| Crystal | Symmetry | System | Method | Remark | Calculated energy band gap [eV] | experiment |
|---|---|---|---|---|---|---|
| orthorhombic TiSiC2 | Pmm2, no. 25 | - | rev-vdW-DF2 | - | 0.00 | - |
| monoclinic AuInGeSe2S2 | C2, no. 5 | uniaxial [100] strain of +0.8% | DFT (r2SCAN) | - | 1.10 | - |
| tetragonal ZrIr6Al | P4/mmm, no. 123 | uniaxial [001] strain of -2% | BLYP | - | 0.00 | - |
| monoclinic C2I4O2Pt2 | C2/c, no. 15 | at 2 GPa | HSE06+D3 | - | 2.51 | - |
| SrPtBr6 | R-3 | on the lattice of SrNiBr6 | hybrid DFT (HSE06) | - | 2.48 | - |
| Sr2NbN3 | C2/c | -1% biaxial strain in the (001) plane | M08-HX | doubtful: the step to a band edge, which was taken from another method's bands, may not hold here | 5.61 | - |
| monoclinic KCN5O2 | Cc, no. 9 | biaxial ε∥ = -1%, (001) plane | DFT (PBEsol) | - | 2.72 | - |
| tetragonal Li10Zn4O9 | P4_2/nmc, no. 137 | biaxial ε∥ = +1.5%, (001) plane | DD-RSH-CAM | - | 6.06 | - |
| SrAgGa3 | I4mm | - | DFT (r2SCAN) | - | 0.00 | - |
| tetragonal AgAl5 | P4/mmm, no. 123 | - | hybrid DFT (HSE06) | - | 0.00 | - |
| rhombohedral Sc4AgNi2Zn | R-3m, no. 166 | - | hybrid DFT (HSE06) | - | 0.00 | - |
| monoclinic HfZrMo4O16 | Pm, no. 6 | biaxial ε∥ = +0.8%, (001) plane | DFT (r2SCAN) | - | 3.64 | - |
| monoclinic FeCo2Ge4 | C2/m, no. 12 | +2.4% biaxial strain in (001), no Poisson relaxation | DFT (r2SCAN) | - | 0.00 | - |
| monoclinic TiRu2Al5 | P2/m, no. 10 | lattice fixed to that of TiNi2Al5 | HSE12s | - | 0.00 | - |
| monoclinic Hf2TiTe6 | C2/m, no. 12 | biaxial ε∥ = +2%, (100) plane | SOGGA | - | 0.00 | - |
| Na3Cu3P2S8 | P1 | - | DFT (PBEsol) | - | 1.75 | - |
| hexagonal LaCuSb | P6_3/mmc, no. 194 | - | DFT (PBEsol) | - | 0.00 | - |
| NbTe3 | P21/m | - | rev-vdW-DF2 | - | 0.00 | - |
| LiGaS2 | P-4m2 | - | hybrid DFT (HSE06) | - | 3.38 | LiGaS2 (orthorhombic Pna21): band gap 4.15 eV (single crystal, optical absorption) |
| hexagonal cadmium oxide | P6_3mc, no. 186 | at 8 GPa | DFT (PBEsol) | - | 0.00 | CdO (Fm-3m) at ambient pressure: optical gap 2.5 eV |
| 1T-TiSe2 | P-3m1 | at 0.5 GPa | r2SCAN+D3(BJ) | - | 0.00 | TiSe2 (1T, normal (undistorted) phase, P-3m1) at ambient pressure: band gap 0.08 eV (single crystal, ARPES) |
| monoclinic Zr5NbC5 | C2/m, no. 12 | +1.5% [001] uniaxial strain, lateral dimensions fixed | hybrid DFT (HSE06) | - | 0.00 | - |
| layered perovskite strontium pyroniobate | Cmc2_1, no. 36 | - | SCAN | - | 3.16 | band gap 4.0 eV (layered perovskite) |
| orthorhombic Ag2PdO2 | Immm, no. 71 | - | r2SCAN+rVV10 | - | 0.26 | - |